Simulation summary

- Ta3Mo (Fm-3m), (110) surface, 4.6 Å film: hybrid DFT (HSE06) (remark: doubtful: it includes the strain energy of another functional's geometry) surface energy σ 2.74 J/m²
- BaTa₂Se₂S₄ (Cm): optB88-vdW CBM effective mass 0.90 m_e
- TiRu3O8 (P2/m): DFT (r2SCAN) cell parameter a 4.533 Å, cell length b 3.068 Å, c lattice constant 9.013 Å
- BeSe (P3̄m1): r²SCAN+D3(BJ) bulk modulus B0 37 GPa; vs expt.: BeSe (zinc blende (B3), F-43m): bulk modulus = 92.2 GPa (powder, 300 K)
- Y₂CuS₂Te₂O₁₄ (P1̄): DFT (r2SCAN) max. atomic spin moment ms 0.698 μB
- NbWS4 (R3m), neutral W-on-Nb antisite (site 2 of 2), 36-atom cell, from the pure elements: rVV10 defect formation enthalpy ΔHf 0.71 eV
- Cu₂Al₃ (P3̄m1), In substitutional on Al (InAl) (6-fold site), 1 in 18: hybrid DFT (HSE06) density of states within about 0.4 eV of the Fermi energy 0.218 states/eV per atom
- YScTaNbO₈ (P2): mBJ direction-averaged hole mass mh (harmonic mean) 2.406 m_e
- WAl3 (Pmm2), neutral Al vacancy (site 1 of 3), 32-atom cell: r²SCAN+SOC density of states within about 0.4 eV of the Fermi energy 0.364 states/eV per atom
- NpS₂ (P4/nmm), P substitutional on S (PS) (8-fold site), 1 in 16: DFT (r2SCAN) substitution energy -1.29 eV
- Fe2Pt3 (Fdd2): PBEsol+DMFT largest screened d-shell local moment in the paramagnetic phase 2.804 μB, largest instantaneous d-shell magnetic moment 2.972 μB
- V₅MnSi₂ (P4̄m2), As substitutional on Si (As_Si), 1 in 8: DFT (r2SCAN) cell parameter a 4.616 Å, c lattice constant 4.630 Å, average of the 12 shortest interatomic distances from the doping site 2.604 Å, relative change in mean atomic volume 0.298 %